Computed values

NiAl3 (nickel trialuminide) in Pmmm, biaxially strained by -2.4% in the (010) plane
functional: WC
mean density of states in a window of roughly ±0.2 eV centred on E_F: 0.416 states/eV per atom
avg. Fermi velocity v_F: 7.179 10⁵ m/s

CdHg4Se5 in I-4, -1.5% biaxial strain in the (001) plane
functional: r²SCAN
elastic strain energy: 1.606 meV per atom
mean in-plane stress σ_∥ (positive = tensile): -0.572 GPa

CaScSeS in R3m
functional: HSE06
mean density of states in a window of roughly ±0.2 eV centred on E_F: 0.345 states/eV per atom
avg. Fermi velocity v_F: 6.056 10⁵ m/s

Ti3CrCN in Amm2, ↑↑ spin arrangement
functional: PBEsol
V/N: 11.6 Å³ per atom

Al2B6N5P3 in P3m1, +2% uniaxial strain along [1-100], other dimensions held
functional: HSE06
calculated energy gap: 1.05 eV

Ta3W3Cr2 in Immm
functional: r²SCAN+rVV10
remark: doubtful: it includes the strain energy of another functional's geometry
formation enthalpy: 0.06 eV atom⁻¹

NbCoNiAl in F-43m, -0.5% biaxial strain in the (001) plane
functional: PBEsol
mean density of states in a window of roughly ±0.2 eV centred on E_F: 1.009 states/eV per atom
avg. Fermi velocity v_F: 2.123 10⁵ m/s
spin polarization P close to the Fermi level: -21.37 %
maximum site-projected spin moment: 0.459 μ_B
MAE (positive for easy axis): -0.003 meV per atom
E_MCA/V (easy axis positive): -0.036 MJ/m³

NbIrCo2 in Amm2, +1% uniaxial strain along [010]
functional: r²SCAN
mean density of states in a window of roughly ±0.2 eV centred on E_F: 0.757 states/eV per atom
elastic strain energy: 1.431 meV per atom
uniaxial tensile stress (negative in compression): 3.666 GPa

Au4In3Sb3 (gold indium antimonide) in P3m1, biaxially strained by -1% in the (0001) plane
functional: PBEsol
mean density of states in a window of roughly ±0.2 eV centred on E_F: 0.367 states/eV per atom
elastic strain energy: 1.497 meV per atom
mean in-plane stress σ_∥ (positive = tensile): -1.007 GPa

Sr3Ca3HfO8 in C2/m
functional: PBEsol
remark: doubtful
hole conductivity effective mass (directional harmonic mean): 1.139 m₀

Cu2SiSe3 in Cc, biaxially strained by +4.5% in the (100) plane
functional: LC-ωPBE
energy at which optical absorption first reaches 10 per micrometre: 5.886 eV
optical reflectance for 589 nm light: 15.78 %
refractive index at a wavelength of 589 nm: 2.318
589 nm extinction coefficient: 0.000
refractive index at a wavelength of 193 nm: 3.158
193 nm extinction coefficient: 1.048

CuAgF2 (copper silver fluoride) in Pmma
functional: LDA
mean density of states in a window of roughly ±0.2 eV centred on E_F: 0.776 states/eV per atom

Mn-Pd compound MnPd8 in I4/mmm, AFM, alternating (001) planes
functional: r²SCAN
V/N: 14.9 Å³ per atom

Cu2HfTe3 (copper hafnium telluride) in C2/m, -2.4% axial strain in the [100] direction
functional: HSE06
calculated minimum direct band gap: 0.943 eV
elastic strain energy: 3.925 meV per atom
uniaxial tensile stress (negative in compression): -1.937 GPa

Pd-Cu-In compound Pd2Cu3In2 in C2/m
functional: r²SCAN
remark: without LO-TO splitting
highest Γ-point phonon frequency: 198 cm⁻¹

Mo-Co-Sn compound Mo3Co4Sn2 in P-3m1
functional: r²SCAN
V/N: 14.4 Å³ per atom

Ba4BiTe2Br in I4/mmm
functional: r²SCAN
calculated energy gap: 0.83 eV

LiO2Cl in Cmcm
functional: LDA
remark: doubtful: it relaxed to a cell whose proportions differ from the given one's by over 8%
V/N: 12.0 Å³ per atom
experiment: LiO2Cl (P42/ncm): volume = 14.35 Å³/atom (293 K, diffraction)

Sr2CoH5 (strontium cobalt hydride) in I4mm
functional: RPA@r²SCAN
formation enthalpy: -0.48 eV atom⁻¹

Ba2Pt2Au2BiAsSn2 in Pm
functional: r²SCAN
mean distance d_avg of the 4 nearest atoms from the Sn site: 2.714 Å

Mg-In-Sn-Bi compound MgInSnBi in P4mm
functional: TM
mean density of states in a window of roughly ±0.2 eV centred on E_F: 0.438 states/eV per atom
avg. Fermi velocity v_F: 9.547 10⁵ m/s

Pt-Ni-Zn compound Pt2NiZn in I4/mmm, FM
functional: PBEsol
formation enthalpy: -0.30 eV atom⁻¹

Mo-Sn compound Mo3Sn in Pm-3n, in the Cr3Sn lattice
functional: r²SCAN
average nearest-neighbor distance: 2.446 Å
mean distance d_avg of the 14 nearest atoms from the Mo site: 2.762 Å

21H-SiC in P3m1, +1.5% biaxial strain in the (0001) plane
functional: PBEsol
lowest optical-branch frequency at the BZ center (negative for an imaginary mode): 44.05 cm⁻¹
one-third of the trace of the high-frequency dielectric tensor: 7.242
mean long-wavelength refractive index: 2.691
birefringence Δn (n_e − n_o): 0.015
experiment: unstrained SiC (hexagonal (synthetic moissanite), P63mc): size of the birefringence = 0.043 (single crystal, at 589 nm); unstrained SiC (phase not stated): electronic permittivity = 6.7 (table mostly at 300 K); unstrained SiC (trigonal): refractive index = 2.654 (293 K)

PbLaZnNbO6 in R3
functional: PBEsol
formation enthalpy: -2.40 eV atom⁻¹

O (oxygen) in P4_2/mnm
functional: LDA
maximum site-projected spin moment: 0.626 μ_B

Ru-Rh-Al compound Ru2RhAl4 in R-3m
functional: N12
remark: doubtful: the cell isn't fully relaxed
V/N: 14.4 Å³ per atom

SrMgNi2Si2 in P-3m1, on the lattice of SrMgPt2Si2
functional: PBEsol
calculated energy gap: 0.00 eV

TiRuPt2Si5 (titanium ruthenium platinum silicide) in P3m1, +0.75% axial strain in the [0001] direction
functional: PBEsol
mean density of states in a window of roughly ±0.2 eV centred on E_F: 0.359 states/eV per atom
elastic strain energy: 0.400 meV per atom
uniaxial tensile stress (negative in compression): 1.238 GPa

Fe3As2O8 in P-1
functional: PBEsol
magnetization M: 0.92 μ_B/atom

Mn3MoO6 (manganese molybdenum oxide) in R-3
functional: r²SCAN
formation enthalpy: -2.07 eV atom⁻¹

AgGaSO in P1, P1 configuration, 55% heteroatomic pairs
functional: HSE06
remark: doubtful: a label or description may not fit the structure that was computed
calculated energy gap: 1.83 eV